Q: What does GGA-PBEsol give for LiNbO₃ (C2/m) (-0.5% biaxial strain in the (001) plane)?
A: The m_e* is 1.31 mₑ.

Q: What does GGA-PBEsol give for MnFeAs (P4/nmm) (+1% biaxial strain in the (001) plane)?
A: The lattice parameter a is 3.693 Å, the c-axis length is 5.731 Å, the ρ is 7.888 g/cc, the mean distance to the closest neighbouring atom is 2.371 Å, the shortest Fe nearest-neighbour distance is 2.342 Å and the longest Fe bond length in the first coordination shell is 2.623 Å.
As measured, unstrained MnFeAs (P4/nmm) has a = 3.743, c = 5.995 Å (diffraction).

Q: What does HSE06 give for LuYAl₂O₆ (Imm2)?
A: The calculated band-gap energy is 6.16 eV.

Task: estimate the rev-vdW-DF2 result for GeBi₄Te₇ (P-3m1) (+3% biaxial strain in the (0001) plane).
Answer: ε_⊥ (normal to the (0001) plane) -3.316 %